Simulation summary

1. monoclinic GaAlScN$_{3}$ [C2/c]: r²SCAN energy of formation -1.20 eV per atom
2. monoclinic NiPdPt$_{2}$Si$_{4}$ [Pm], +2.4% isotropic strain within the (100) plane: GGA-PBEsol density of states within about 0.2 eV of the Fermi level 0.333 states/eV per atom
3. Au2PbP2 [Cmcm]: GGA-PBE calculated band gap 0.00 eV
4. monoclinic ZnSc$_{2}$SiO$_{6}$ [P2$_{1}$/c]: LDA (remark: doubtful: the k-points may have missed a band edge, or a crossing of bands) calculated band gap 4.29 eV
5. orthorhombic TiGeO$_{4}$ [Cmmm], (100)-plane biaxial strain: +2%, cell clamped out of plane: GGA-PBE (remark: doubtful) mean electronic relative permittivity 6.251
6. 2H-WTe2 [P63/mmc]: optB88-vdW volume 27.3 Å³ per atom
7. monoclinic W$_{4}$Se$_{7}$Te [Cm]: PBE+D3(BJ) (remark: doubtful: the k-points may have missed a band edge, or a crossing of bands) mean electron mass 0.44 electron masses
8. rhombohedral Zn$_{6}$CdSe$_{3}$Te$_{4}$ [R3m], +1% isotropic strain within the (0001) plane: GGA-PBEsol energy relative to the unstrained cell 1.456 meV/atom, mean in-plane stress, positive in tension 0.981 GPa
9. rhombohedral GeZn$_{4}$O$_{5}$ [R3m]: GGA-PBE (remark: doubtful: the gap is so narrow that the bands may be inverted) hole mass (harmonic mean over directions) 3.144 m_e
10. tetragonal copper dichloride [P4/mmm]: r2SCAN+D3(BJ) volume 24.8 Å³ per atom [lab value: CuCl2 (C2/m): volume = 21.92 Å³/atom (diffraction)]
11. FeCo2Ni [P4/mmm], -2% uniaxial strain along [100]: MEAM (force field) volume 11.2 Å³ per atom
12. orthorhombic In$_{4}$P$_{3}$Sb [Amm2], -1.2% strain applied along the [010] axis: GGA-PBE energy relative to the unstrained cell 0.969 meV/atom, uniaxial stress, positive in tension -0.891 GPa
13. trigonal NbHf$_{2}$O$_{6}$ [P-3m1]: PET-OMAD-S (machine-learned potential) volume 10.4 Å³ per atom
14. monoclinic SnGeSiO$_{6}$ [P2]: r²SCAN (remark: doubtful: it includes the strain energy of another functional's geometry) energy of formation -2.04 eV per atom
15. K2TaNbO6 [Amm2], +0.75% biaxial strain in the (001) plane: GGA-PBEsol lowest optical phonon at the zone centre (negative if imaginary) -178.3 cm⁻¹, mean electronic relative permittivity 5.873, long-wavelength refractive index (mean over directions) 2.424 [lab value: KTa0.5Nb0.5O3 (alloy): refractive index = 2.275 (film, at 488 nm)]
16. cubic bismuth scandium oxide [Pm-3m]: GGA-PBEsol volume 13.0 Å³ per atom [lab value: BiScO3 (C2): volume = 13.73 Å³/atom (diffraction)]
17. orthorhombic NaIO$_{2}$F$_{2}$ [Cmcm], (010)-plane biaxial strain: +2.4%, cell clamped out of plane: LDA calculated smallest direct gap 4.245 eV
18. GdGaOSe2 [Pca21]: PBE+U net moment 0.00 μB per atom
19. monoclinic AlGa$_{3}$N$_{4}$ [Pm], -3% isotropic strain within the (001) plane: PBE+D3 volume 11.0 Å³ per atom
20. monoclinic AlIn$_{5}$As$_{6}$ [Cm], -3% strain applied along the [100] axis: GGA-PBE energy relative to the unstrained cell 6.294 meV/atom, uniaxial stress, positive in tension -2.378 GPa
21. tetragonal tin(II) oxide: PBE+D3(BJ) density 6.400 g/cm³, mean distance to the nearest neighbour 2.243 Å, lattice constant a 3.838 Å, lattice constant c 4.746 Å, shortest distance from Sn to another atom 2.243 Å [lab value: density = 6.446 g/cm³ (tetragonal), a = 3.802, c = 4.836 Å (tetragonal)]
22. Nb$_{2}$InScS$_{4}$Se$_{4}$, ultrathin sheet, +4% in-plane biaxial strain: GGA-PBEsol (remark: doubtful) ionization potential 5.66 eV
23. HfV3O8 [P-4m2]: GGA-PBEsol (remark: doubtful) largest spin moment on one atom 0.845 μB
24. trigonal Cd$_{4}$S$_{3}$Se [P3m1]: PET-OMAD-S+D3(BJ) (machine-learned potential) bulk modulus 63 GPa
25. orthorhombic TiTaSiGe [Pmm2]: GGA-PBEsol energy of formation -0.40 eV per atom
26. rhombohedral Ga$_{2}$PSb [R3m]: r²SCAN lattice constant a 4.097 Å, lattice constant c 20.15 Å, density 4.968 g/cm³, mean distance to the nearest neighbour 2.437 Å, shortest distance from Ga to its first shell of neighbours 2.355 Å, longest distance from Ga to its first shell of neighbours 2.650 Å
27. cubic dititanium carbide, (001)-plane biaxial strain: +1%, cell clamped out of plane: GGA-PBEsol density of states within about 0.4 eV of the Fermi level 0.528 states/eV per atom, energy relative to the unstrained cell 2.497 meV/atom, mean in-plane stress, positive in tension 3.169 GPa
28. orthorhombic SnPbO$_{2}$ [Cmc2$_{1}$]: rVV10 volume 18.8 Å³ per atom
29. rhombohedral GaScN$_{2}$ [R-3m], -0.75% strain applied along the [0001] axis: GGA-PBE lattice constant a 3.146 Å, lattice constant c 14.84 Å, density 5.589 g/cm³, mean distance to the nearest neighbour 2.185 Å, shortest distance from N to its first shell of neighbours 2.173 Å, longest distance from N to its first shell of neighbours 2.222 Å
30. monoclinic NbTaSb$_{2}$O$_{10}$ [Pm], +1.2% isotropic strain within the (001) plane: vdW-DF-C09 hole mass (harmonic mean over directions) 2.544 m_e
31. rhombohedral PdNiCoWSi$_{8}$ [R3m]: PET-OMat-S (machine-learned potential) lowest optical phonon at the zone centre (negative if imaginary) 60.58 cm⁻¹
32. rhombohedral InTlHg$_{4}$Sr$_{2}$ [R-3m]: MACE-MPA-0 (machine-learned potential) elastic constant C44 7.48 GPa, Poisson's ratio (Hill average) 0.364, longitudinal speed of sound in a polycrystal 2.066 km/s, transverse speed of sound in a polycrystal 0.956 km/s, elastic Debye temperature 104.9 K